MnPd in Pm-3m / revTPSS (remark: not the ground state) / volume 14.6 Å³/atom; vs observed: volume 15.63 Å³/atom (diffraction)
orthorhombic CdZnSnO$_{4}$ in Pmma, no. 51, under biaxial strain of +0.8% in the (001) plane / SevenNet-0 (machine-learned potential) / volume 13.5 Å³/atom
monoclinic Sc$_{5}$Al$_{2}$As$_{7}$ in C2/m, no. 12 / SevenNet-l3i5 (machine-learned potential) / volume 20.1 Å³/atom
tetragonal ordered CaCd$_{3}$Si$_{0.5}$Ge$_{0.5}$ in P4mm, no. 99, [001] axis strained uniaxially by -0.8% / MACE-MPA-0 (machine-learned potential) / volume 24.5 Å³/atom
monoclinic GaAlO$_{3}$ in Cm, no. 8, under biaxial strain of -0.75% in the (100) plane / GGA-PBEsol / volume 9.9 Å³/atom
YInAl2N4 in C2/m / PET-OMAD-S (machine-learned potential) / volume 10.8 Å³/atom
CuMnO2 in C2/m, +1.5% uniaxial strain along [010] / SevenNet-l3i5 (machine-learned potential) / volume 12.2 Å³/atom; vs observed: unstrained CuMnO2 (C2/m): volume 11.38 Å³/atom (diffraction)
rock-salt calcium selenide / PET-OMat-S+D3(BJ) (machine-learned potential) / volume 25.3 Å³/atom
AgCu in P3m1, -2.25% biaxial strain in the (11-20) plane / LDA / volume 13.5 Å³/atom
K2SnBrClI4 in I4mm / r²SCAN / volume 39.2 Å³/atom
tetragonal Ba$_{2}$TiSi$_{2}$O$_{8}$ in P4bm, no. 100, under biaxial strain of +4.5% in the (001) plane / rigid-ion Morse (force field) / volume 14.8 Å³/atom; vs observed: unstrained Ba2TiSi2O8 (P4bm): volume 14.55 Å³/atom (diffraction)
tetragonal LaLuAl$_{2}$O$_{6}$ in I-42m, no. 121, 6 GPa / SevenNet-0 (machine-learned potential) / volume 10.3 Å³/atom
cubic Ba$_{2}$TiSnO$_{6}$ in Fm-3m, no. 225 / SevenNet-l3i5+D3(BJ) (machine-learned potential) / volume 13.6 Å³/atom
hexagonal Mg$_{2}$Cu in P6$_{2}$22, no. 180, [1-100] axis strained uniaxially by +1% / r²SCAN / volume 17.8 Å³/atom; vs observed: unstrained Mg2Cu (Fddd): volume 18.22 Å³/atom (diffraction)
In3GaSe4 in P3m1, -1% biaxial strain in the (10-10) plane / PBE+D3(BJ) / volume 27.6 Å³/atom
rhombohedral ordered AlP$_{0.5}$As$_{0.5}$ in R3m, no. 160, [0001] axis strained uniaxially by +1% / LDA / volume 21.4 Å³/atom
CuSnO2 in P4/nmm / LDA / volume 13.8 Å³/atom
trigonal germanium carbide in P3m1, no. 156 / r²SCAN+SOC / volume 11.9 Å³/atom
monoclinic Ge$_{2}$Si$_{5}$ in Cm, no. 8, 3 GPa / MACE-MPA-0 (machine-learned potential) / volume 20.5 Å³/atom
orthorhombic ordered ZrSn$_{0.5}$Si$_{0.5}$O$_{4}$ in Pmmm, no. 47 / GGA-PBEsol / volume 11.5 Å³/atom
rock-salt VC in Fm-3m / LDA / volume 8.6 Å³/atom; vs observed: volume 9.14 Å³/atom (diffraction)
tetragonal lead zirconate in P4mm, no. 99, under biaxial strain of -2.25% in the (001) plane / PET-MAD-S 1.6 (machine-learned potential) / volume 14.4 Å³/atom; vs observed: unstrained PbZrO3 (Pbam): volume 14.25 Å³/atom (300 K, diffraction)
GaAlP2 in P3m1, -0.8% uniaxial strain along [0001] / BLYP / volume 22.1 Å³/atom
TiTaW2 in P-3m1, +2% uniaxial strain along [11-20] / PET-OMAD-S (machine-learned potential) / volume 16.2 Å³/atom
trigonal In$_{2}$Ge$_{2}$O$_{5}$ in P-3m1, no. 164 / rVV10 / volume 14.0 Å³/atom
hexagonal Cr$_{3}$Pt in P6$_{3}$/mmc, no. 194 / SevenNet-l3i5 (machine-learned potential) / volume 12.8 Å³/atom; vs observed: Cr3Pt (Pm-3n): volume 13.08 Å³/atom (diffraction)
trigonal WReSe$_{2}$Te$_{2}$ in P3m1, no. 156 / PBE+D3(BJ) / volume 21.5 Å³/atom
orthorhombic zirconium tetrafluoride in Ccce, no. 68 / SevenNet-0+D3(BJ) (machine-learned potential) / volume 12.3 Å³/atom; vs observed: ZrF4 (P42/m): volume 12.04 Å³/atom (293 K, diffraction)
orthorhombic Pb$_{2}$ZrSnO$_{6}$ in Imm2, no. 44 / GGA-PBEsol / volume 14.2 Å³/atom
trigonal HfVTiO$_{6}$ in P3m1, no. 156, 10 GPa / CHGNet 0.3.0 (machine-learned potential) / volume 9.5 Å³/atom
PdNiAl4 in P4/mmm / GGA-PBE / volume 16.5 Å³/atom
tetragonal ordered Zn$_{0.5}$Hg$_{0.5}$S in P-4m2, no. 115 / PBE+D4 / volume 22.6 Å³/atom